| Formula | Space group | Case | Method | Remark | Result | experiment |
|---|---|---|---|---|---|---|
| tetragonal AuTa | P4/nmm | - | rev-vdW-DF2 | - | density of states within about 0.2 eV of the Fermi level 0.788 states/eV per atom; mean Fermi velocity 5.043 10⁵ m/s | - |
| half-Heusler IrTiAs | - | -0.5% biaxial strain parallel to (001) | LDA | - | volume 16.5 Å³/atom | - |
| monoclinic Pb4Te4SeS | P2/m | - | LDA | - | density of states within about 0.2 eV of the Fermi level 0.657 states/eV per atom | - |
| Ti2W2C3 | I4/mmm | - | PET-OMat-S (machine-learned potential) | - | volume 11.7 Å³/atom | - |
| smithsonite (zinc(II) carbonate) | R-3c | - | MACE-MPA-0 (machine-learned potential) | - | energy of formation -1.58 eV/atom | formation enthalpy = -813 kJ/mol (298 K) |
| rhombohedral Rh3Mg3Ge | R-3m | - | PBEsol | - | energy of formation -0.51 eV/atom | - |
| cubic AlAgPtRu | F-43m | - | SevenNet-l3i5 (machine-learned potential) | - | volume 15.0 Å³/atom | - |
| Hf3TiO8 | I-42m | - | optB88-vdW | - | calculated smallest direct gap 3.647 eV | - |
| trigonal Ta2HfS5Se | P3m1 | - | HSE06+D3(BJ) | - | density of states within about 0.2 eV of the Fermi level 0.361 states/eV per atom | - |
| CuAl4 | R-3m | - | r2SCAN | - | volume 14.9 Å³/atom | - |
| tetragonal Al3PTe2 | I4/mmm | - | TM | - | calculated band gap 0.00 eV | - |
| trigonal AgBa2 | P-3m1 | - | HSE06 | - | elastic constant C13 6.73 GPa; elastic constant C33 15.42 GPa; elastic constant C44 4.04 GPa; Poisson's ratio (Hill average) 0.311; longitudinal speed of sound in a polycrystal 2.026 km/s; transverse speed of sound in a polycrystal 1.061 km/s | - |
| Rb2CrCl4 | I4/mmm | - | HISS | - | net moment 0.57 μB/atom | - |
| monoclinic Pd3CoNb2 | C2 | - | PBEsol | - | volume 14.6 Å³/atom | - |
| monoclinic scandium orthovanadate (ScVO4) | P2/c | -2.4% [010] uniaxial strain | r²SCAN+D3(BJ)-ATM | - | lowest optical phonon at the zone centre (negative if imaginary) 138.4 cm⁻¹; mean electronic relative permittivity 6.113; long-wavelength refractive index (mean over directions) 2.472 | - |
| PtAuCuZn | Pmmm | - | SevenNet-l3i5 (machine-learned potential) | without LO-TO splitting | top optical phonon 185 cm-1 | - |
| rhombohedral B12SiC | R3m | - | r2SCAN | doubtful: the cell and its end members may not have kept one structure | energy of mixing from B6C and B6Si in the R-3m structure 0.379 meV/atom | - |
| tetragonal Be2SSe | P-4m2 | +1.6% [110] uniaxial strain | PBEsol | - | energy relative to the unstrained cell 1.263 meV/atom; uniaxial stress, positive in tension 1.803 GPa | - |
| trigonal B4N2PAs | P3m1 | - | r2SCAN | - | volume 9.2 Å³/atom | - |
| tetragonal LuB2C2 | I4/mcm | - | HSE06 | - | volume 9.7 Å³/atom | LuB2C2 (P4/mbm): volume = 9.76 Å³/atom (diffraction) |
| InAlS3 | R3m | - | LDA | - | calculated band gap 1.75 eV | - |
| tetragonal ZnPt4Ag3 | I4/mmm | - | r2SCAN | - | density of states within about 0.2 eV of the Fermi level 0.417 states/eV per atom | - |
| trigonal YCsSe2 | P-3m1 | - | HSE06 | - | volume 32.8 Å³/atom | - |
| rhombohedral NiCoY2Se6 | R-3 | - | LDA | - | density of states within about 0.4 eV of the Fermi level 0.536 states/eV per atom | - |
| ullmannite-type BiIrS | - | - | TASK | - | calculated band gap 1.07 eV | - |
| tetragonal AuNbTa2 | P4/mmm | - | PBEsol | - | volume 17.4 Å³/atom | - |
| monoclinic Al3BNP3 | Cm | - | r2SCAN | - | volume 15.6 Å³/atom | - |
| tetragonal NaCsS | P4/nmm | - | HSE06 | - | volume 30.4 Å³/atom | volume = 30.43 Å³/atom (diffraction) |
| tetragonal CuPd2Fe | P4/mmm | -0.75% [001] uniaxial strain | r2SCAN | - | density of states within about 0.2 eV of the Fermi level 0.582 states/eV per atom; mean Fermi velocity 4.940 10⁵ m/s; spin polarisation near the Fermi level -57.97 %; largest spin moment on one atom 3.370 μB | - |
| Ga4PAsSb2 | Pmm2 | -1.5% uniaxial strain along [010] | LDA | - | energy relative to the unstrained cell 1.687 meV/atom; uniaxial stress, positive in tension -1.430 GPa | - |
| AlB3P3As | Pm | - | HSE06 | - | calculated smallest direct gap 1.276 eV | - |
| monoclinic Tl2YLaTe3S | Pm | - | r2SCAN | - | lowest optical phonon at the zone centre (negative if imaginary) 26.09 cm⁻¹; mean electronic relative permittivity 7.872; long-wavelength refractive index (mean over directions) 2.806 | - |